Calculated properties

r2SCAN gives HfTiSO (P3m1) a calculated HOMO-LUMO gap of 0.000 eV.
PBE predicts that ordered Si0.875Ge0.125 (#215) has a density ρ of 2.689 g/cm3, a mean nearest-neighbour (NN) spacing of 2.377 Å, a length of lattice vector a of 5.499 Å, a mean separation ⟨d⟩ between germanium and its 4 closest neighbors of 2.409 Å and a mean separation ⟨d⟩ between silicon and its 4 closest neighbors of 2.377 Å.
BLYP gives alpha-Mn2O3 (#206) a maximum site-projected spin moment of 3.775 μ_B. Experiment gives Mn2O3 (Pbca) an ordered moment of 3.1 μB (for Mn, 2 K, neutron powder diffraction).
WC gives TiFeSb4 (I422) a magnetic moment per atom of 0.39 Bohr magnetons per atom.
PET-OMat-S (machine-learned potential) predicts that the (110) surface of L10 NiAu (8.3 Å thick) has an E_surf of 1.37 J m-2.
PBEsol gives a neutral vacancy on the K sublattice (V_{K}) in KNi2Se2 (#139) (simulation box of 25 atoms) a DOS within ~0.4 eV of EF of 1.116 states/eV per atom.
PBEsol predicts that NiCo2Si6 (P-3m1) has an average volume per atom of 12.7 Å3/atom.
PBE gives ordered Cd0.5Zn0.5S0.75Te0.25 (#156) a stiffness matrix element C33 of 102.5 GPa, a stiffness matrix element C44 of 16.52 GPa and a Poisson's ratio (Hill) of 0.333.